DFT results

Sn3GeS6Se2 (C2/m) / DFT-PBE / heat of formation -0.39 eV atom⁻¹
B2 CoFe (Pm-3m) / DFT-PBEsol / volume 11.0 Å3/atom [experiment: volume 11.66 Å³/atom (diffraction)]
CuPt-ordered In2AsSb, Sn_Sb defect, 1 in 7 / DFT-PBEsol / mean density of states in a window of roughly ±0.4 eV centred on EF 0.144 states/eV per atom
Ni4AgZn5 (P4/mmm) / MACE-MPA-0 (machine-learned potential) / bulk modulus B 120 GPa
D022 VAl3 (I4/mmm) / PW91 / mean carrier speed at the Fermi energy 2.110 10⁵ m/s
CoAl7 (C2/m) / PET-OMat-S (machine-learned potential) / bulk modulus B 96 GPa
InAlO3 (C2/m) / DFT-PBEsol / shortest interatomic distance d_min 1.758 Å
NiCuAl2(110) (P4/mmm), 4.1 Å film / DFT (LDA) / surface energy 1.79 J m-2